Crystal  Space group  Case  experimental value  Functional  Remark  Result
orthorhombic LuNiO$_{3}$  -  double counting: following, bands: pbesol, kelvin: 600  -  PBEsol+DMFT at 600 K  -  share of one kind of magnetic ion in the states at the poorer edge of the gap by DMFT 0.00 %
Sn$_{2}$IrO$_{6}$  Pnnm  -  -  r2SCAN+rVV10  the magnetic order is undecided  largest atomic moment 0.45 μB; magnetisation 0.11 T; size of the spin polarisation at Fermi level 90 %; lead of parallel spins over the best other order 0.0 meV per magnetic atom
Nb$_{4}$CrC$_{4}$  I4/m  double counting: fixed, bands: pbesol, kelvin: 600  -  PBEsol+DMFT at 600 K with a fixed double counting, paramagnetic  -  paramagnet's gap by DMFT 0.0 eV; paramagnet's largest lasting local moment along one axis by DMFT 2.26 μB; largest instantaneous local moment along one axis by DMFT 2.86 μB
BiNbSb$_{2}$Te$_{6}$  P312  -  -  r2SCAN+rVV10  -  net magnetic moment 0.0 μB per atom
Zn$_{5}$CN$_{2}$  C222  -  -  r2SCAN+rVV10  -  net magnetic moment 0.0 μB per atom
CoIr$_{7}$  Fm$\bar{3}$m  (111) facet  -  r2SCAN  -  surface energy 2.5 J/m²
In$_{2}$AlTe$_{3}$  C2/m  -  -  HSE06  -  calculated least direct gap 1.61 eV
protoenstatite (MgSiO$_{3}$)  -  -  formation enthalpy = -3087.9 kJ/mol for Mg2Si2O6 (protoenstatite, 298 K)  r2SCAN  -  formation energy -3.1 eV per atom
CsCuPo$_{3}$Se  P2$_{1}$2$_{1}$2$_{1}$  -  -  r2SCAN+rVV10  -  bulk modulus 20 GPa
Ti$_{3}$CrC  P$\bar{4}$m2  -  -  r2SCAN  -  net magnetic moment 0.0 μB per atom
Ba$_{3}$CaGeN$_{4}$  C2  -  -  r2SCAN  -  formation energy -0.7 eV per atom
CaGe$_{2}$  P$\bar{3}$m1  -  -  r2SCAN  -  density 4.46 g/cm³; cohesive energy 3.82 eV/atom; states at Fermi level 0.109 per eV per atom
CaCl$_{2}$  Fm$\bar{3}$m  -  CaCl2 (Pnnm): formation enthalpy = -795.4 kJ/mol (298 K)  r2SCAN  -  formation energy -2.7 eV per atom
V2MoO8  P-1  no spin  V2MoO8 (Cmm2): volume = 13.18 Å³/atom (diffraction)  r2SCAN+rVV10  -  volume 13 Å³ per atom
Co3Si4O10F2  P-1  -  -  r2SCAN+U+rVV10  -  density 3.60 g/cm³; energy above competing phases -15 meV/atom
CaMn2Co5  P-3m1  -  -  r2SCAN  -  formation energy 0.0 eV per atom
YFe$_{10}$Ge$_{2}$  Immm  compare: mixture  -  RPBE  -  volume in RPBE 13.57 Å³ per atom; formation energy in RPBE -0.144 eV per atom; largest moment on an atom in RPBE 2.57 μB
Ti$_{2}$O$_{3}$(NO$_{3}$)$_{2}$  C2/m  -  -  r2SCAN+U+rVV10  -  net magnetic moment 0.0 μB per atom
HfF  Pm$\bar{3}$m  -  -  r2SCAN  the magnetic order is undecided  largest atomic moment 0.04 μB; magnetisation 0.05 T; size of the spin polarisation at Fermi level 57 %
Mn$_{2}$SBr$_{2}$  P$\bar{3}$m1  -  -  r2SCAN+rVV10  -  largest atomic moment 4.39 μB; magnetisation 0.00 T; lead of parallel spins over the best other order -56.4 meV per magnetic atom
Zn$_{6}$In$_{3}$GaAl$_{2}$S$_{15}$  P31m  (11$\bar{2}$1) facet  -  r2SCAN+rVV10  perhaps lowered by a distortion  surface energy 0.6 J/m²
La$_{3}$Y$_{2}$Si$_{5}$  Cmcm  -  -  r2SCAN  -  density 5.01 g/cm³; energy above competing phases 17 meV/atom; cohesive energy 5.17 eV/atom; states at Fermi level 0.68 per eV per atom
FeSc$_{2}$RuTe$_{6}$  Pmn2$_{1}$  -  -  r2SCAN+rVV10  -  largest atomic moment 3.21 μB; magnetisation 0.00 T; size of the spin polarisation at Fermi level 0.00 %; lead of parallel spins over the best other order -43 meV per magnetic atom
ErY$_{3}$Cu$_{4}$Ge$_{4}$  P6$_{3}$mc  -  -  r2SCAN  -  formation energy -0.8 eV per atom
MoCo  P2$_{1}$/m  (11$\bar{1}$) facet  -  r2SCAN  -  work function 4.5 eV
GaMo$_{3}$N$_{5}$  Cm  -  -  r2SCAN  the magnetic order is undecided  largest atomic moment 0.56 μB; magnetisation 0.02 T; size of the spin polarisation at Fermi level 24 %; lead of parallel spins over the best other order 0.0 meV per magnetic atom
SrHo2O4  Pnma  -  -  r2SCAN+rVV10  -  formation energy -3.8 eV per atom
BaCo2O3  Cmc21  -  -  r2SCAN+U  -  largest atomic moment 2.43 μB; magnetisation 0.00 T; lead of parallel spins over the best other order -51 meV per magnetic atom
AlMo4N5  P63/mmc  -  -  r2SCAN  -  net magnetic moment 0.0 μB per atom
NaMoGeP$_{3}$  P3m1  -  -  r2SCAN+rVV10  -  density 4.22 g/cm³; energy above competing phases 99 meV/atom; cohesive energy 4.01 eV/atom
Ti$_{3}$MnFe$_{4}$Co$_{4}$AlSi$_{3}$  R3m  -  -  r2SCAN  -  net magnetic moment 0.4 μB per atom
BaAg$_{3}$P  Cmcm  -  -  r2SCAN  -  formation energy -0.5 eV per atom